r²SCAN+U predicts that B12Li11Mn12O36 (space group #1) has an energy of formation of -2.42 eV per atom. r²SCAN+rVV10 predicts that AsSc3Te3 (space group #11) has a density of 5.27 g/cm³, an energy above competing phases of 49 meV/atom, a cohesive energy of 4.74 eV/atom and a states at Fermi level of 0.11 per eV per atom. GW (G₀W₀@HSE06) gives AlNb3O9 (space group #15) a computed band gap of 6.23 eV. r2SCAN predicts that Ba5Mn4O21Y8 (space group #87) has an energy of formation of -3.20 eV per atom. r2SCAN predicts that Mg3O7Zr2 (space group #63) has a net moment of 0.00 μB per atom. r2SCAN gives the Fe7Ni3(2 0 1) surface (space group #12) a surface energy of 2.37 J/m². r2SCAN predicts that AsInNi5 (space group #123) has a computed band gap of 0.00 eV. r2SCAN predicts that the N6Nb5(0001) surface (space group #193) has a work function of 3.32 eV. DD-RSH-CAM gives CNNaO (space group #160) a computed excess of the least direct gap over the band gap by DD-RSH-CAM of 0.19 eV. Measurements on B2Li2Se5 (C2/c) find a volume of 18.25 Å³/atom (diffraction). HSE06+D3 predicts that B2Li2Se5 (space group #15) has a volume of 17.3 Å³ per atom. r²SCAN+U predicts that AsMn2O6Sb (space group #62) has an energy of formation of -1.75 eV per atom. r²SCAN+rVV10 gives DyIrGe2 (space group Immm) a volume of 18.6 Å³ per atom.